Computed values

## Al5N2As3 [I-4m2]
r2SCAN meta-GGA results
remark: without LO-TO splitting
ω_max(Γ): 580 cm-1

## ordered Ga0.5Al0.5P0.5As0.5 [R3m]
r2SCAN meta-GGA results
remark: without LO-TO splitting
ω_max(Γ): 428 cm-1

## NbIr3 [Pm-3m], [110] axis strained uniaxially by +2%
PET-MAD-S 1.6 (machine-learned potential) results
remark: without LO-TO splitting
ω_max(Γ): 172 cm-1

## IrRhCdPb [F-43m], lattice parameters set to IrRhCdGa values
LDA+SOC results
remark: without LO-TO splitting
ω_max(Γ): 228 cm-1

## Pt2Al3 [P-3m1]
HSE06 hybrid DFT results
remark: without LO-TO splitting
ω_max(Γ): 360 cm-1

## 4H-Ag [P63/mmc], +1% biaxial strain in the (0001) plane
GFN1-xTB (tight binding) results
remark: without LO-TO splitting
ω_max(Γ): 169 cm-1

## ScSBr [C2/m]
rVV10 results
remark: without LO-TO splitting
ω_max(Γ): 328 cm-1

## SnTaNbO6 [Cm], +1% biaxial strain parallel to (001), zero out-of-plane strain
SevenNet-l3i5 (machine-learned potential) results
remark: without LO-TO splitting
ω_max(Γ): 801 cm-1

## LaGaSe2 [P21], at 2 GPa
r2SCAN meta-GGA results
remark: without LO-TO splitting
ω_max(Γ): 233 cm-1

## TaRhCo [P63/mmc], +1.5% biaxial strain in the (0001) plane
MACE-MPA-0 (machine-learned potential) results
remark: without LO-TO splitting
ω_max(Γ): 230 cm-1

## anti-ReO3 copper(I) nitride, ε_biax = +2.4% in the (110) plane
MACE-MPA-0 (machine-learned potential) results
remark: without LO-TO splitting
ω_max(Γ): 608 cm-1
experiment: Cu3N (cubic anti-ReO3, Pm-3m): highest zone-centre phonon = 629.1 cm⁻¹ (film, FTIR reflectivity and transmissivity)

## ordered PbS0.2Se0.4Te0.4 [R3m]
r2SCAN meta-GGA results
remark: without LO-TO splitting
ω_max(Γ): 196 cm-1

## LiScSn2O6 [R3], on the lattice of LiAlSn2O6
GGA-PBEsol results
remark: without LO-TO splitting
ω_max(Γ): 732 cm-1

## BaLaPt2Zn2 [P-3m1]
r2SCAN meta-GGA results
remark: without LO-TO splitting
ω_max(Γ): 178 cm-1

## 3R-tungsten disulfide, under +1.2% shear between [11-20] and [1-100]
DFT-LDA results
remark: without LO-TO splitting
ω_max(Γ): 436 cm-1
experiment: unstrained WS2 (P63/mmc): highest zone-centre phonon = 438.3 cm⁻¹ (powder, 300 K, infrared reflectance)

## Bi2OS2 [P4/nmm], ε_biax = +1% in the (001) plane
HSE06+D3 results
remark: without LO-TO splitting
ω_max(Γ): 490 cm-1

## HgPb3Se3Te [R3m], P = 4 GPa
GFN1-xTB (tight binding) results
remark: without LO-TO splitting
ω_max(Γ): 163 cm-1

## D019 Fe3Ga [P63/mmc], +1.6% biaxial strain parallel to (10-10), zero out-of-plane strain
GGA-PBEsol results
remark: without LO-TO splitting
ω_max(Γ): 291 cm-1

## full-Heusler ZrRu2Sn, ε_biax = -1% in the (001) plane
GGA-PBEsol results
remark: without LO-TO splitting
ω_max(Γ): 220 cm-1

## Ca4Po3Te [Pm-3m], +2.4% biaxial strain in the (001) plane
GGA-PBEsol results
remark: without LO-TO splitting
ω_max(Γ): 170 cm-1

## η-AuSn4 [Ccce], ε_biax = -1.6% in the (010) plane
GGA-PBEsol results
remark: without LO-TO splitting
ω_max(Γ): 144 cm-1

## Cs2YScS4 [P-3m1]
PET-OMat-S (machine-learned potential) results
remark: without LO-TO splitting
ω_max(Γ): 321 cm-1

## MgZn4Al2 [C2/m]
PET-OMAD-S (machine-learned potential) results
remark: without LO-TO splitting
ω_max(Γ): 456 cm-1

## PoCl [C2/m], ε_biax = +1.5% in the (001) plane
DFT-LDA results
remark: doubtful: it relaxed to a cell whose proportions differ from the given one's by over 8%; without LO-TO splitting
ω_max(Γ): 189 cm-1